DFT results

wadsleyite (Mg2SiO4) (Imma), Fe substituting for Mg (site 2 of 3), 1 in 16 by DFT (r2SCAN) (remark: doubtful) → calculated maximum gap around the Fermi energy 1.530 eV [lab value: undoped Mg2SiO4 (Pnma): optical gap = 8.4 eV (optical absorption and reflectivity)]
orthorhombic perovskite CrScO3, (001) face, 10.0 Å thin film by DFT (r2SCAN) (remark: not the ground state) → surface energy γ 1.9 J/m2
ZrNa2Cl6 (R-3), two-dimensional structure, 1L by rVV10 → valence band maximum below the vacuum level 8.3 eV
Ir3Co2Y (Cmmm) by DFT-PBEsol → DOS near EF (about ±0.4 eV) 1.480 states/eV per atom